Computed values

Compound, Space group, Case, Functional, Remark, Result, lab value
GeSi₄C₅, #82, at the lattice parameters of SnSi₄C₅, PBEsol, -, softest optical mode frequency at q = 0 (negative if unstable) 266.3 cm^-1; average ε∞ 7.502; directionally averaged long-wavelength refractive index 2.739, -
HfZrO₄, #7, -, vdW-DF, -, volume 12 A^3/atom, -
Ag₂Al₃, #164, uniaxial [0001] strain of -4.5%, LDA, -, calculated band gap 0.0 eV, -
Hf2SSe3, P3m1, -1.2% uniaxial strain along [11-20], HSE06, -, calculated minimum direct band gap 1.844 eV, "unstrained Hf2SSe3 (alloy, P-3m1): band gap = 1.35 eV (300 K, optical absorption edge)"
SbGa3PAs3, Pm, -, GFN1-xTB (tight binding), -, compression modulus 66 GPa, -
ThB₆, #221, "+1.6% biaxial strain parallel to (001), zero out-of-plane strain", PBEsol, without LO-TO splitting, highest-frequency Γ mode without LO–TO splitting 1303 cm^-1, -
Bi2ScAlO6, P4/mmm, at 3 GPa, PET-OMAD-S (machine-learned potential), -, volume 12 A^3/atom, -
Ga₃AlSbPAs₂, #6, -0.75% (001) biaxial strain, PET-MAD-S 1.6+D3(BJ) (machine-learned potential), -, E_strained − E_unstrained 1.198 meV/atom; mean in-plane normal stress in the tension-positive convention -1.105 GPa, -
In₇PAs₅Sb, #160, -, PET-OMAD-S (machine-learned potential), -, GH 24.56 GPa; Young's modulus E in the Hill approximation 63.80 GPa; Hill-averaged Poisson ratio 0.299; empirically predicted hardness HV 3.709 GPa; longitudinal acoustic velocity (polycrystalline average) 3.943 km s⁻¹; polycrystalline transverse sound velocity 2.112 km s⁻¹, -
PbBi₂Te₄, #119, P = 1.5 GPa, LDA, -, volume 33 A^3/atom, -
Li₃Al₂, #166, "+3% biaxial strain parallel to (0001), zero out-of-plane strain", PBEsol, doubtful, shortest Li nearest-neighbour distance 2.746 Å, -
NbSSe, #160, -, PBE+D3(BJ), -, average DOS within approximately ±0.2 eV of the Fermi level 0.885 states/eV per atom; mean carrier speed at the Fermi energy 2.319 10⁵ m/s; GH 32.92 GPa; Young's modulus E in the Hill approximation 82.30 GPa; stiffness matrix element C11 170.0 GPa; stiffness matrix element C12 53.58 GPa, -
MgCd2ZnS4, Cm, -, PBEsol, -, heat of formation -0.9 eV atom⁻¹, -
tetragonal SrRuO₃, #140, -, PBE, -, volume 12 A^3/atom, SrRuO3 (Pnma): volume = 12.08 Å³/atom (diffraction)
GaB₅N₄As₂, #156, P = 8 GPa, rev-vdW-DF2, -, a-axis lattice constant 2.552 Å; cell parameter along the c axis 21.62 Å; mass per unit volume 4.489 g/cm3; mean distance to the closest neighbouring atom 1.736 Å; shortest As nearest-neighbour distance 2.226 Å; largest As–ligand distance in the first coordination shell 2.552 Å, -
WCoSi, #62, -, MACE-MPA-0 (machine-learned potential), -, volume 12 A^3/atom, -
HfSiO₄, #4, -, r2SCAN, doubtful, hole effective mass (harmonic mean over directions) 3.356 m_0, -
Ba₃TaTi₂O₉, #123, uniaxial [110] strain of +3%, MACE-MPA-0 (machine-learned potential), -, volume 14 A^3/atom, -
Pb₃Zr₂TiO₉, #38, -1.5% (100) biaxial strain, r²SCAN+rVV10, doubtful, me* 1.69 m_0, -
As, #166, -, PBEsol, -, a-axis lattice constant 3.800 Å; cell parameter along the c axis 4.687 Å; mass per unit volume 6.366 g/cm3; mean distance to the closest neighbouring atom 2.694 Å, "As (grey, trigonal, R-3m): density = 5.73 g/cm³ (298 K)"
TiRuIrAl, #99, -, PET-OMat-S (machine-learned potential), -, compression modulus 213 GPa, -
MnRhNiSn, #216, -, r2SCAN, -, net spin moment 1.2 Bohr magnetons per atom, "MnRhNiSn (L2_1 Heusler, Fm-3m): saturation moment per atom = 1.01 μB"
ScGe2NbO8, I-4, -1% uniaxial strain along [001], PBE, -, calculated band gap 2.9 eV, -
wurtzite BP, -, "uniaxial ε_[112̄0] = +3%, ε⊥ = 0", MACE-MPA-0 (machine-learned potential), -, E_strained − E_unstrained 9.357 meV/atom; uniaxial normal stress (compression negative) 8.247 GPa, -